## 2H-InCuO2 (P63/mmc), at 3 GPa
DFT (PBE) results
lattice constant a: 3.322 Å
density: 6.272 g/cm³
mean distance to the nearest neighbour: 1.931 Å
mean distance from the In site to its 6 nearest neighbours: 2.197 Å

## GaIn2Sb3 (C222_1)
DFT (PBE) results
lattice constant a: 6.508 Å
lattice constant b: 19.44 Å
lattice constant c: 6.492 Å
density: 5.374 g/cm³
mean distance to the nearest neighbour: 2.762 Å

## GaNi6Si (P4/mmm)
DFT (LDA) results
lattice constant a: 3.463 Å
lattice constant c: 6.921 Å
density: 9.002 g/cm³
mean distance to the nearest neighbour: 2.421 Å
shortest distance from Ga to its first shell of neighbours: 2.449 Å
longest distance from Ga to its first shell of neighbours: 2.484 Å

## ordered W0.5Mo1.5N (Imm2)
DFT (r2SCAN) results
lattice constant a: 4.203 Å
lattice constant b: 4.240 Å
lattice constant c: 8.173 Å
density: 11.39 g/cm³
mean distance to the nearest neighbour: 2.115 Å

## SnGeSiN4 (P2_1/m), -1% biaxial strain in the (001) plane
DFT (LDA) results
lattice constant a: 8.008 Å
lattice constant b: 3.070 Å
lattice constant c: 8.239 Å
density: 5.167 g/cm³
mean distance to the nearest neighbour: 1.794 Å
shortest distance from Sn to its first shell of neighbours: 1.974 Å

## LuFeO3 (P63cm), -0.8% uniaxial strain along [0001]
DFT (PBE) results
lattice constant a: 6.065 Å
lattice constant c: 11.30 Å
density: 7.714 g/cm³
mean distance to the nearest neighbour: 1.984 Å
shortest distance from Lu to its first shell of neighbours: 2.224 Å
longest distance from Lu to its first shell of neighbours: 2.344 Å
lab value: unstrained LuFeO3 (P63cm): a = 5.965, c = 11.702 Å; unstrained LuFeO3 (Pnma): density = 8.46 g/cm³ (single crystal, X-ray density, X-ray diffraction)

## PdCo (Pmmn), -0.75% biaxial strain in the (010) plane
DFT (PBEsol) results
lattice constant a: 2.617 Å
lattice constant b: 3.586 Å
lattice constant c: 5.384 Å
density: 10.87 g/cm³
mean distance to the nearest neighbour: 2.503 Å
shortest distance from Co to its first shell of neighbours: 2.502 Å

## Bi4Ga4CdNi (C222), at 4.5 GPa
DFT (PBEsol) results
lattice constant a: 6.359 Å
lattice constant b: 11.38 Å
lattice constant c: 6.170 Å
density: 9.568 g/cm³
mean distance to the nearest neighbour: 2.665 Å